First-principles data

HgNi6Mn [P4/mmm] was studied in N12, where its computed band-gap energy equals 0.00 eV.
Ni4HfMg [F-43m] (biaxial ε_∥ = -3.6%, (001) plane) was studied in optB86b-vdW, where its computed band-gap energy equals 0.00 eV.
Within HSE06, Ti3La4O12 [R-3] (biaxial ε_∥ = -2%, (11-20) plane) is found to have a computed band-gap energy of 4.37 eV. When unstrained Ti3La4O12 (R-3) is measured, the band gap is 3.95 eV (powder, diffuse reflectance onset).
Within DD-r2SCANH, C9H7N5 [P-1] (at a pressure of 1.5 GPa) is found to have a computed band-gap energy of 6.10 eV.
ZnLi2GeS4 [Ama2] was studied in GW (G₀W₀@HSE06), where its computed band-gap energy equals 4.57 eV. As measured, ZnLi2GeS4 (β, monoclinic, Pc) has a band gap of 3.49 eV.
Within HSE06, In4SeS [Amm2] (under biaxial strain of +1.5% in the (001) plane, other dimensions fixed) is found to have a computed band-gap energy of 0.00 eV.
B2 GaCo [Pm-3m] (at a pressure of 20 GPa) was studied in LDA, where its computed band-gap energy equals 0.00 eV.
Within HSE06, Ir3Sc4 [R-3m] is found to have a computed band-gap energy of 0.00 eV.
Within HSE06, CuLi4Br5 [R3m] (+1% strain applied along the [11-20] axis) is found to have a computed band-gap energy of 3.35 eV.
Within BEEF-vdW, VTa2HfC3 [R3m] (under biaxial strain of +2% in the (0001) plane, other dimensions fixed) is found to have a computed band-gap energy of 0.00 eV.
TaZrC2 [P-3m1] was studied in vdW-DF-cx, where its computed band-gap energy equals 0.00 eV.
La2NiAl4Si2 [I4/mmm] was studied in PBEsol+SOC, where its computed band-gap energy equals 0.00 eV.